| formula | space group | case | functional | remark | result | experimental value |
|---|---|---|---|---|---|---|
| F12 Mn1 Ta2 | P-1 | freestanding sheet, 1 layer | r2SCAN+rVV10 | - | cleavage energy 0.3 J/m² | - |
| Ir4 Sr1 Zn8 | C2/m | neutral iridium vacancy, 26-atom cell, from the pure elements | PBEsol | - | formation energy 1.4 eV | - |
| (11-20)-oriented As1 Hf1 P1 Ti1 surface | P-3m1 | 3.6 Å film | PBEsol | - | surface energy 1.4 J/m² | - |
| (010)-oriented Ge1 Ni1 Pt5 Si2 surface | Amm2 | 5.8 Å film | r2SCAN | - | surface energy 1.7 J/m² | - |
| Be8Se7O | P3m1 | - | PBEsol | - | computed band gap 1.9 eV | - |
| LaScO3 | P21/m | (001) surface, 6.4 Å film | HSE06 | - | computed band gap 4.6 eV | bulk LaScO3 (Pnma): band gap = 6.0 eV (onset of optical conductivity) |
| C1 Si3 Sn1 | Cm | - | BLYP | - | density of states within about 0.4 eV of the Fermi level 0.258 states/eV per atom | - |
| Bi1 Ca1 Cu1 | Pnma | - | HSE06 | - | computed band gap 0.0 eV | - |
| (10-10)-oriented Ga3 Ni1 Sn2 Y3 surface | P-62m | 18.7 Å film | HSE03 | - | work function 3.4 eV | - |
| YbSn3 | Pm-3m | - | HSE06 | 4f levels left out | computed band gap 0.0 eV | - |
| paramontroseite VO2 | Pnma | substitutional lanthanum impurity at the vanadium site, 1 in 8 | HSE06 | doubtful: the cell isn't fully relaxed | substitution energy -2.5 eV | - |
| (110)-oriented pyrite PdN2 surface | - | 3.4 Å film | PBEsol | doubtful: a label or description may not fit the structure that was computed | work function 4.6 eV | - |
| (110)-oriented Cr1 Fe1 Si1 surface | F-43m | 5.6 Å film | TM | doubtful | work function 4.7 eV | - |
| (10-10)-oriented Al3 Au1 Ge2 Y3 surface | P-62m | 12.1 Å film | r2SCAN+SOC | - | computed band gap 0.0 eV | - |
| Al2 Mg3 Pd4 | P-3m1 | substitutional silver impurity at the palladium site (8-fold site), 1 in 16 | HSE06 | - | substitution energy 1.7 eV | - |
| Al2 La1 Mg1 Pt4 | R-3m | neutral platinum self-interstitial, 32-atom cell, from the pure elements | MS-B86bl | doubtful: it includes the strain energy of another functional's geometry | formation energy 0.4 eV | - |
| Mg4Au5Cu | P4/mmm | Mn substituting for Mg (14-fold site), 25% Mn | SOGGA | - | density of states within about 0.4 eV of the Fermi level 0.334 states/eV per atom; spin polarisation near the Fermi level -12.23 %; net spin moment of the cell 4.162 μB; largest spin moment on one atom 3.903 μB | - |
| (11-20)-oriented Au1 Br1 Ca2 O2 surface | R-3m | 5.7 Å film | HISS+SOC | - | electron affinity 1.8 eV | - |
| As4 Ga2 In3 Sb1 | Cm | - | r2SCAN | - | volume 27 Å³ per atom | - |
| Cu1 Ga1 Hf1 Sc1 | F-43m | - | vdW-DF | doubtful: it includes the strain energy of another functional's geometry | formation energy -0.3 eV per atom | - |
| La2YSn | P4/mmm | - | PET-OMat-S (machine-learned potential) | - | formation energy -0.5 eV per atom | - |
| Hg2 S5 Zn3 | Cm | substitutional gallium impurity at the zinc site (site 3 of 3), 1 in 9 | vdW-DF-C09 | doubtful: it includes the strain energy of another functional's geometry | substitution energy 0.9 eV | - |
| Al1 Cu4 Ti2 W1 | P2_1/m | - | AM05 | - | density of states within about 0.4 eV of the Fermi level 0.673 states/eV per atom | - |
| Sr2ScRuO6 | R-3 | - | r2SCAN | not the ground state | lattice constant a 5.658 Å; lattice constant c 13.71 Å | - |